formula, symmetry, case, functional, result, measured
Ba2AuScO4, P4/mmm, -, HSE06 hybrid DFT, computed lowest direct bandgap 3.10 eV, -
NaTi2Cl6, P-31m, -, r2SCAN meta-GGA, V/N 23.6 A^3/atom, -
Ti2SiAs3(001) surface, P-4m2, -, r2SCAN meta-GGA, H adsorption energy (r2SCAN) -0.45 eV; DFT-r2SCAN OH adsorption energy 0.02 eV; ΔE(H*) − ΔE(OH*) computed with r2SCAN -0.47 eV, -
Hg2CdTe2S(010) surface, Cmc21, -, r2SCAN+rVV10, surface formation energy 0.30 J m-2, -
Nb5W3, R-3m, -, r2SCAN meta-GGA, bulk elastic modulus 221 GPa, -
rutile TiO2, P42/mnm, "neutral Ti vacancy, Ti-rich", r2SCAN meta-GGA, ΔEf 13.83 eV, -
Zr5Sn3Se, P63/mcm, -, r2SCAN meta-GGA, net magnetization 0.00 μB/atom, -
K2NaAlP2, Ibam, -, HSE06 hybrid DFT, computed lowest direct bandgap 2.62 eV; density 2.08 g/cc; energy above the convex hull of competing phases -57 meV/atom, "K2NaAlP2 (phase not stated): density = 2.1 g/cm³ (orthorhombic, X-ray density)"
ferroelectric SrBi2Ta2O9, -, substitutional Zr impurity at the Ta site, "r2SCAN, against HSE06's band edges", "defect donor level below the conduction band edge 2.95 eV; ionization energy of the deepest defect level, measured from the nearer band edge 0.80 eV; acceptor ionisation energy (EA − EV) 0.80 eV", -
Fe6GaAl5(010) surface, C2/m, slab: large, RPBE, DFT-RPBE adsorption energy E_ads of H -0.293 eV, -
Na3POS3, Cmc21, -, r2SCAN meta-GGA, self-trapped hole level depth 1.69 eV; self-trapped hole (STH) binding energy 0.63 eV, -
Sc4SbTe4, I4/m, -, r2SCAN+rVV10, V/N 27.5 A^3/atom, -
ScMoO4, P2/c, -, r2SCAN meta-GGA, area-averaged γ of the equilibrium crystal shape (ECS) 0.96 J m-2; percentage of total facet area from the dominant form in the equilibrium morphology 32 %; particle elongation (Gibbs–Wulff construction) 1.186; ΔEf (5 nm particle) -2.714 eV/atom, -
Pt5Cu6, P1, -, r2SCAN meta-GGA, density 15.29 g/cc; energy above the convex hull of competing phases 45 meV/atom; E_coh 4.84 eV/atom; DOS(EF) 0.58 per eV per atom, -
La4Se7S, P1, -, r2SCAN+D4, net magnetization 0.00 μB/atom, -
NaCrTe2, P-3m1, -, r2SCAN meta-GGA, formation energy -0.77 eV/atom, -
LaZrSbO6, P312, -, HSE06 hybrid DFT, computed lowest direct bandgap 5.10 eV, -
CaMnB2O5, P21/c, "neutral O vacancy, O-rich", r2SCAN+U, ΔEf 6.07 eV, -
Cu2MgSiSe3S, Cm, antisite Si on the Se sublattice, "the study of a defect (r2SCAN, against HSE06's band edges)", "energy of formation of the defect with the Fermi energy at the gap centre, in the growth limit that favours it 2.94 eV", -
Ni5O6, C2/m, -, r2SCAN+U+rVV10, density 6.19 g/cc; energy above the convex hull of competing phases 57 meV/atom, -
NiRhBe2(331) surface, Fm-3m, without spin polarization, r2SCAN meta-GGA, surface formation energy 2.91 J m-2, -
V3Si2(201) surface, P4/mbm, -, GGA-PBEsol, work function φ 4.75 eV, -
KPt5, P6/mmm, (10-10) surface, r2SCAN meta-GGA, work function φ 3.24 eV, -
ScTiGe4, Amm2, -, r2SCAN+rVV10, formation energy -0.53 eV/atom, -
CdZn3S4, P-43m, -, HSE06 hybrid DFT, computed lowest direct bandgap 2.88 eV; density 4.27 g/cc; energy above the convex hull of competing phases 16 meV/atom, "Cd0.25Zn0.75S (alloy, P63mc): band gap = 3.2 eV (film, optical absorption)"
ZnMnGeO4(100) surface, Pnma, -, r2SCAN meta-GGA, surface formation energy 0.85 J m-2, -
orthorhombic LaYO3, Pnma, face: (1 2 1), a search for surface states (r2SCAN), computed energy range of the band gap covered by surface states 0.90 eV; computed band gap narrowing due to occupied surface states 0.39 eV; computed extension of empty surface states into the gap from the conduction band edge 0.51 eV, -
SrIr2Al9, I41/amd, (211) surface, r2SCAN meta-GGA, surface formation energy 1.12 J m-2, -
pyrochlore Lu2Ti2O7, Fd-3m, -, an optimally tuned hybrid with spin-orbit coupling, computed band gap 4.68 eV, -
Ge3Te4, R-3m, -, r2SCAN+rVV10, shear modulus μ 7 GPa; tensile modulus 19 GPa, -
Pd3S2(10-11) surface, R32, -, r2SCAN meta-GGA, surface formation energy 0.61 J m-2, -
Ag8GaRh7S16, C2/m, -, r2SCANh, formation energy -0.55 eV/atom, -